Simulation summary

Within BEEF-vdW, GaAlN2 [P3m1] (+2.4% biaxial strain in the (10-10) plane) is found to have a volume of 11.7 Å³ per atom.
Ca2CuSnN [P4/mmm] was studied in DFT-r2SCAN, where its volume equals 19.9 Å³ per atom.
Within SevenNet-0 (machine-learned potential), Ba2V2Se2OF2 [I4/mmm] (uniaxial [100] strain of -0.75%) (remark: not the ground state) is found to have a volume of 20.4 Å³ per atom.
α′-Ag3In (uniaxial [111] strain of +0.5%) was studied in DFT-PBEsol (remark: doubtful: the k-mesh, or the interpolation on it, may be too coarse), where its volume equals 17.8 Å³ per atom. In the lab, unstrained Ag3In (Pm-3m) shows a volume of 17.79 Å³/atom (diffraction).
strontium gold arsenide (SrAuAs) [P-6m2] was studied in MS2, where its volume equals 24.8 Å³ per atom.
ScRuZn2 [I4/mmm] was studied in rev-vdW-DF2, where its volume equals 15.0 Å³ per atom.
Within DFT-PBEsol, SnSiO4 [Pnc2] is found to have a volume of 9.8 Å³ per atom.
Y2AsN [P4/mmm] (at 10 gigapascals) was studied in DFT-PBEsol, where its volume equals 17.9 Å³ per atom.
Within vdW-DF2, zinc-blende cadmium sulfide is found to have a volume of 28.0 Å³ per atom. In experiments on it, the volume is 24.81 Å³/atom (diffraction).
lithium scandium tin oxide (LiScSn2O6) [R3] was studied in N12, where its volume equals 11.3 Å³ per atom.
SnGeO3 [R-3] was studied in r2SCAN+rVV10, where its volume equals 14.6 Å³ per atom.
HfZr2Ti3Nb3Pd3 [Cmm2] was studied in PET-OMat-S (machine-learned potential), where its volume equals 18.0 Å³ per atom.
Hf4S3Se2Te3 [P3m1] was studied in rVV10, where its volume equals 26.4 Å³ per atom.
Within AM05, NiPtF6 [R-3] is found to have a volume of 12.2 Å³ per atom. As measured, NiPtF6 (R-3) has a volume of 12.00 Å³/atom (diffraction).
Within SevenNet-0 (machine-learned potential), Li2SnGeSe3S [Cm] (+1.6% biaxial strain in the (100) plane) is found to have a volume of 24.9 Å³ per atom.
SrNiSeO6 [P312] (at 4 gigapascals) was studied in DFT (LDA), where its volume equals 11.5 Å³ per atom.
LiBO2 [I-42d] was studied in DFT-PBEsol, where its volume equals 7.1 Å³ per atom. In experiments on LiBO2 (P21/c), the volume is 9.26 Å³/atom (diffraction).
TiRuFeGe [F-43m] (-1.5% uniaxial strain along [001]) was studied in HISS, where its volume equals 12.5 Å³ per atom.
ZnBe4Se2Te3 [I-4m2] was studied in r2SCAN+rVV10+SOC, where its volume equals 21.3 Å³ per atom.
SiO2 [I-4] was studied in DFT-PBEsol, where its volume equals 16.2 Å³ per atom. In the lab, SiO2 (P3121) shows a volume of 12.58 Å³/atom (diffraction).
Within MS-PBEl, the Cr-Co-Ni compound CrCoNi2 [P4/mmm] is found to have a volume of 10.9 Å³ per atom.
Within vdW-DF3-opt1, PtZn2 [P-3m1] is found to have a volume of 14.4 Å³ per atom.
the Sr-Mg-Bi compound SrMg2Bi2 [I4/mmm] (biaxially strained by +1% in the (001) plane) was studied in DFT-r2SCAN, where its volume equals 31.6 Å³ per atom.
scandium gallium nitride (Sc3GaN4) [Cmmm] was studied in DFT-PBEsol, where its volume equals 10.8 Å³ per atom.